crystal & symmetry & measured & theory & remark & result \\
\hline
InRhO3 & Pnma & - & r²SCAN & - & density 8.00 g/cm³; energy above competing phases 47 meV/atom; cohesive energy 4.60 eV/atom \\
Ti2AlC MAX phase (10-10) & - & - & r²SCAN & - & surface energy 2.08 J/m2 \\
rhombohedral Rh3S8 & No. 148 & - & r²SCAN & - & shear modulus 64 GPa; Young's modulus 161 GPa \\
Ga3VO6 & Ia-3 & - & r2SCAN+U & - & density 5.86 g/cm³; energy above competing phases 49 meV/atom \\
wurtzite GaN & P63mc & band gap = 3.5 eV (wurtzite), density = 6.1 g/cm³ (hexagonal, 293 K) & HSE06 & - & computed least direct gap 3.21 eV; density 6.11 g/cm³ \\
tetragonal Zn5SeS4 (310) & No. 82 & - & r²SCAN & - & surface energy 0.70 J/m2 \\
rhombohedral Ti4C3N (01-18) & No. 166 & - & r²SCAN & on (01−18), with the saddle 0.21 eV below the gas & barrier to splitting gaseous H2O in r2SCAN 0.00 eV \\
orthorhombic Ba3In4Bi4 (121) & No. 71 & - & RPBE & on (121), next to Ba & barrier to splitting adsorbed CO2 in RPBE 1.49 eV; barrier to splitting gaseous CO2 in RPBE 1.271 eV; energy of CO2's fragments side by side in RPBE 0.91 eV; transition-state energy for splitting CO2 in RPBE 1.27 eV \\